Computed values

[DFT-r2SCAN] HfAu4 [I4/m]: density of states within about 0.2 eV of the Fermi energy = 0.252 states/eV per atom
[DFT-PBEsol] Mg₆NiPtPd₄ [No. 139], uniaxial strain ε = +0.8% along [001]: softest optical mode frequency at q = 0 (negative if unstable) = 82.19 cm⁻¹
[rev-vdW-DF2] La₃Tl₃S₃TeSe₂ [No. 8]: mean atomic volume = 32 Å³ per atom
[DFT-PBEsol] LaAu₂AgGa₂ [No. 164]: c33 = 116.1 GPa, c44 = 30.32 GPa, Drude ħω_p (rms average over x, y and z) = 4.923 eV, basal-plane Drude plasma energy ħω_p = 5.541 eV, free-carrier plasma energy in the c direction = 3.362 eV, direction-averaged ρλ = 12.88 10⁻¹⁶ Ω m²
[r²SCAN+SOC] Li₂AlIrO₄ [No. 10], under biaxial strain of +2% in the (100) plane, other dimensions fixed: calculated minimum direct band gap = 2.184 eV
[DD-RSH-CAM] skutterudite cobalt triantimonide (remark: doubtful: the k-points may have missed a band edge, or a crossing of bands): calculated bandgap energy = 0.8 eV [measured: band gap 0.03 eV (skutterudite, ultraviolet photoemission spectroscopy)]
[DFT-PBEsol] La₆IrO₁₂ [No. 148]: softest optical mode frequency at q = 0 (negative if unstable) = 84.45 cm⁻¹
[DFT-r2SCAN] tricobalt nitride [No. 182], ε_biax = -2.25% in the (112̄0) plane: density of states within about 0.2 eV of the Fermi energy = 0.913 states/eV per atom, DOS spin polarization near EF = -62.89 %, largest single-site spin moment (m_max) = 1.282 Bohr magnetons